With hybrid DFT (HSE06), we obtain for TlNbS3 (space group #62) a theoretical minimum direct energy gap of 0.88 eV.

With a test of r2SCAN+U's magnetic order (no splitting calculated), we obtain for monoclinic strontium cobalt tungstate an average altermagnetic spin splitting (HSE06) of 0.000 eV.

With DFT (r2SCAN), we obtain for YNi3Mn4O12 (space group #204) a volumetric mass density of 5.90 g/cm^3, a cohesive energy (E_coh) of 5.23 eV per atom and a density of states at the Fermi energy of 0.13 per eV per atom.

Calculations on TiS2 (space group C2/m) with DFT (PBE) yield an enthalpy of formation of -1.24 eV per atom. When TiS2 (P-3m1) is measured, the formation enthalpy is -407 kJ/mol (powder, thermochemical tables of Kubaschewski et al.).